Simulation summary

Formula, Symmetry, System, Functional, Result, expt.
CsBr (cesium bromide), Pm-3m, lattice fixed to that of CsCl, PBE, polycrystalline Poisson's ratio ν (Hill average) 0.291; longitudinal acoustic velocity (polycrystalline average) 3.203 km/s; polycrystalline shear wave velocity 1.737 km/s; Debye temperature from elastic constants 176.5 K, "unstrained CsBr (CsCl structure, Pm-3m): Poisson's ratio = 0.259 (300 K, Hill average of single-crystal constants, ultrasonic pulse), longitudinal speed of sound = 2.464 km/s (polycrystal, derived from elastic constants and density, VRH average), Debye temperature = 136.6 K (300 K, from elastic constants, Hill average of single-crystal constants); unstrained CsBr (CsCl type, Pm-3m): transverse speed of sound = 1.408 km/s (single crystal, 298 K, Hill average of single-crystal constants, ultrasonic pulse)"
rock-salt scandium arsenide, Fm-3m, -, r2SCAN, polycrystalline Poisson's ratio ν (Hill average) 0.230; longitudinal acoustic velocity (polycrystalline average) 5.961 km/s; polycrystalline shear wave velocity 3.530 km/s; Debye temperature from elastic constants 424.7 K, -
NaCl-type hafnium carbide, -, -, PBE, polycrystalline Poisson's ratio ν (Hill average) 0.194; longitudinal acoustic velocity (polycrystalline average) 6.215 km/s; polycrystalline shear wave velocity 3.829 km/s; Debye temperature from elastic constants 541.3 K, "Poisson's ratio = 0.18 (298 K), Debye temperature = 461 K (NaCl type, 298 K, diffraction, X-ray Debye-Waller factors)"
cubic perovskite barium zirconate, -, relaxed from Pm-3m, PBE, polycrystalline Poisson's ratio ν (Hill average) 0.245; longitudinal acoustic velocity (polycrystalline average) 6.705 km/s; polycrystalline shear wave velocity 3.897 km/s; Debye temperature from elastic constants 519.0 K, "Poisson's ratio = 0.237 (polycrystal, 96% dense, 298 K), Debye temperature = 544 K (from elastic constants, ultrasonic pulse echo)"
Si (silicon), -, -, PBEsol, polycrystalline Poisson's ratio ν (Hill average) 0.230; Vickers hardness HV from an empirical formula 9.303 GPa; longitudinal acoustic velocity (polycrystalline average) 8.701 km/s; polycrystalline shear wave velocity 5.150 km/s; Debye temperature from elastic constants 624.9 K, "Poisson's ratio = 0.28 (diamond cubic, 300 K, (100) orientation), Knoop hardness = 1150 kgf/mm² (diamond, 300 K), longitudinal speed of sound = 9 km/s (cubic), transverse speed of sound = 5.84 km/s (approximate), Debye temperature = 645 K (diamond, 300 K)"
cubic germanium telluride, -, -, LDA, polycrystalline Poisson's ratio ν (Hill average) 0.171; longitudinal acoustic velocity (polycrystalline average) 4.348 km/s; polycrystalline shear wave velocity 2.738 km/s; Debye temperature from elastic constants 304.7 K, "GeTe (R3m): longitudinal speed of sound = 3437 m/s, transverse speed of sound = 1.8 km/s (polycrystal, resonant ultrasound spectroscopy), Debye temperature = 166 K (calorimetric, from liquid-helium-range heat capacity); GeTe (rhombohedral, R3m): Poisson's ratio = 0.25 (ceramic, 300 K, derived from ultrasonic sound velocities)"
zinc-blende GaSb, F-43m, -, rSCAN, polycrystalline Poisson's ratio ν (Hill average) 0.202; Vickers hardness HV from an empirical formula 5.563 GPa; longitudinal acoustic velocity (polycrystalline average) 4.231 km/s; polycrystalline shear wave velocity 2.586 km/s; Debye temperature from elastic constants 277.2 K, "Poisson's ratio = 0.248 (isotropic average of measured elastic constants), Knoop hardness = 448 kgf/mm², or 4.39 GPa (single crystal), longitudinal speed of sound = 4.3 km/s, transverse speed of sound = 2.52 km/s, Debye temperature = 265 K (bulk value)"
Hf3ZrN4, Pm-3m, -, PBEsol, polycrystalline Poisson's ratio ν (Hill average) 0.251; longitudinal acoustic velocity (polycrystalline average) 6.407 km/s; polycrystalline shear wave velocity 3.692 km/s; Debye temperature from elastic constants 540.8 K, -
gray tin (tin), -, -, PBE, polycrystalline Poisson's ratio ν (Hill average) 0.247; Vickers hardness HV from an empirical formula 3.166 GPa; longitudinal acoustic velocity (polycrystalline average) 3.435 km/s; polycrystalline shear wave velocity 1.990 km/s; Debye temperature from elastic constants 196.9 K, "Debye temperature = 210 K (gray, calorimetric, low-temperature limit); Sn (I41/amd): Poisson's ratio = 0.36, Vickers hardness = 7 kgf/mm² (microhardness), longitudinal speed of sound = 3390 m/s, or 3.39 km/s (polycrystal), transverse speed of sound = 1.67 km/s (293 K, isotropic solid)"
Ba (barium), Im-3m, -, LDA, polycrystalline Poisson's ratio ν (Hill average) 0.141, Poisson's ratio = 0.28 (bcc)
cubic perovskite BaNbO3, -, -, vdW-DF-cx, polycrystalline Poisson's ratio ν (Hill average) 0.281; longitudinal acoustic velocity (polycrystalline average) 6.804 km/s; polycrystalline shear wave velocity 3.753 km/s; Debye temperature from elastic constants 518.4 K, -
diamond (carbon), -, -, PBEsol, polycrystalline Poisson's ratio ν (Hill average) 0.077; Vickers hardness HV from an empirical formula 77.50 GPa; longitudinal acoustic velocity (polycrystalline average) 17.85 km/s; polycrystalline shear wave velocity 12.09 km/s; Debye temperature from elastic constants 2201 K, "Poisson's ratio = 0.07 (diamond, 298 K), Vickers hardness = 7000 kgf/mm² (diamond), longitudinal speed of sound = 18000 m/s (diamond, average value), transverse speed of sound = 12300 m/s (diamond), Debye temperature = 2244 K (from elastic constants, resonant ultrasound spectroscopy)"